Crystal & Symmetry & Functional & Remark & Result & experiment \\
\hline
AgNO2 & Imm2 & HSE06+D3 & - & volume per atom 14 Å^3/atom & volume 14.10 Å³/atom (diffraction) \\
strontium nitride iodide & R$\bar{3}$m & r²SCAN+rVV10 & or more & hole effective mass in the heaviest direction 50 m₀ & - \\
Li$_{4}$CdN$_{2}$ & R3m & DFT-HSE06 & - & calculated band gap 1.8 eV & - \\
KAlSiO$_{4}$ & I$\bar{4}$ & DFT-HSE06 & - & calculated band gap 6.5 eV & - \\
CaMg2F6 & P-31m & DFT-r2SCAN & - & magnetization M 0.0 μ_B/atom & - \\
K$_{3}$Sn$_{3}$Sb$_{2}$As & Cmc2$_{1}$ & an optimally tuned hybrid with spin-orbit coupling & - & calculated band gap 0.9 eV & - \\
BaTlSn & P3m1 & DFT-r2SCAN & - & calculated band gap 0.0 eV & - \\
Hf$_{2}$GeN$_{2}$I$_{4}$ & Amm2 & DFT-r2SCAN & - & high-frequency dielectric constant 6.35 & - \\
Li$_{4}$(O$_{2}$)F$_{3}$ & R$\bar{3}$m & PBEsol, harmonic & - & lowest Γ-point optical phonon frequency (PBEsol, negative if imaginary) 116 cm-1; PBEsol wavenumber of the highest mode at q = 0 with no LO-TO correction 1291 cm-1; min ω$_{ph}$(q) over cell-doubling q (PBEsol, < 0 if imaginary) 63 cm-1; PBEsol minimum phonon frequency ω$_{min}$ (negative if imaginary, otherwise set to 0) 0 cm-1; maximum phonon frequency (PBEsol) 1291 cm-1; average phonon frequency (PBEsol) 335 cm-1 & - \\
Re2BeB & Amm2 & DFT-r2SCAN & - & volume per atom 10 Å^3/atom & - \\
RbSb(CO3)F2 & P1 & DFT-r2SCAN & - & crystal density 3.44 g cm⁻³; crystal binding energy relative to isolated atoms 4.64 eV atom⁻¹ & - \\
GeH & P63mc & DFT-HSE06 & - & volume per atom 21 Å^3/atom & - \\
BeNH & Pmn21 & DFT-HSE06 & - & calculated band gap 5.2 eV & - \\
ScFeB4 & Cmmm & DFT-r2SCAN & - & crystal density 4.66 g cm⁻³; crystal binding energy relative to isolated atoms 6.21 eV atom⁻¹; DOS at the Fermi level 0.25 per eV per atom & - \\
Sc2Mg2Cd3Zn & P-4m2 & DFT-r2SCAN & - & E$_{form}$ -0.3 eV atom⁻¹ & - \\
Ir6GeP2 & I4/mmm & DFT-r2SCAN & - & crystal density 16.13 g cm⁻³; decomposition energy (negative if stable) 56 meV atom⁻¹; crystal binding energy relative to isolated atoms 6.27 eV atom⁻¹; DOS at the Fermi level 0.46 per eV per atom & - \\